DFT results

Task: estimate the DFT-PBEsol result for RbLi2YCl6 (R-3).
Answer: lowest optical phonon at the zone centre (negative if imaginary) 48.02 cm⁻¹

Task: estimate the rev-vdW-DF2 result for Al4S4TeSe (Cm).
Answer: hole mass (harmonic mean over directions) 0.402 m_e

Task: estimate the hybrid DFT (HSE06) result for Cd5S3Te2 (Imm2, No. 44) (+1.5% biaxial strain in the (010) plane, other dimensions held).
Answer: mean distance to the nearest neighbour 2.627 Å, shortest distance from Cd to its first shell of neighbours 2.561 Å and longest distance from Cd to its first shell of neighbours 2.852 Å

Q: What does rSCAN give for Sn4LiNaCl10 (I422, No. 97)?
A: The calculated band gap is 3.1 eV.

Q: What does DFT (LDA) give for SrMnSb2 (P4/nmm) (-0.75% biaxial strain in the (001) plane)?
A: The calculated band gap is 0.0 eV.

Experiment gives unstrained InTe (tetragonal TlSe-type, I4/mcm) a band gap of 0.4 eV (77 K, scanning tunnelling spectroscopy).
Q: What does hybrid DFT (HSE06) give for InTe-II (+2.4% uniaxial strain along [111], other dimensions held)?
A: The calculated band gap is 0.0 eV.

Q: What does DFT-PBEsol give for Pb3S2Te (P-3m1, No. 164)?
A: The volume is 28 Å³/atom.

Task: estimate the DFT (r2SCAN) result for Cd5OSe4 (I-4m2, No. 119).
Answer: elastic Debye temperature 181.5 K

Q: What does PET-OMat-S (machine-learned potential) give for Ti4CrMoNi2 (P4/mmm)?
A: The elastic constant C44 is 39.73 GPa, the Poisson's ratio (Hill average) is 0.363, the longitudinal speed of sound in a polycrystal is 5.650 km/s, the transverse speed of sound in a polycrystal is 2.620 km/s and the elastic Debye temperature is 362.2 K.

Q: What does HSE12 give for CaO2 (I41/amd, No. 141) (remark: doubtful)?
A: The calculated smallest direct gap is 1.414 eV.

Q: What does DFT-PBEsol give for AuCu3Rh2La4 (Cm, No. 8) (+2% biaxial strain in the (001) plane, other dimensions held)?
A: The density of states within about 0.2 eV of the Fermi level is 0.636 states/eV per atom, the energy relative to the unstrained cell is 7.819 meV/atom and the mean in-plane stress, positive in tension is 2.890 GPa.

Q: What does rev-vdW-DF2 give for PtHfS3Te (P3m1, No. 156) (+4.5% uniaxial strain along [0001], other dimensions held)?
A: The calculated smallest direct gap is 0.945 eV.

Q: What does optB88-vdW give for rhombohedral SrUO4?
A: The hole mass (harmonic mean over directions) is 1.483 m_e.

Q: What does PET-OMat-S (machine-learned potential) give for InNi2Cu2Y (P-4m2, No. 115)?
A: The volume is 15 Å³/atom.

Q: What does rev-vdW-DF2 give for AuTlSe (P4/nmm, No. 129)?
A: The elastic constant C44 is 4.67 GPa and the Poisson's ratio (Hill average) is 0.404.

Q: What does DFT-PBEsol give for Sc4C3 (I-43d, No. 220)?
A: The volume is 13 Å³/atom.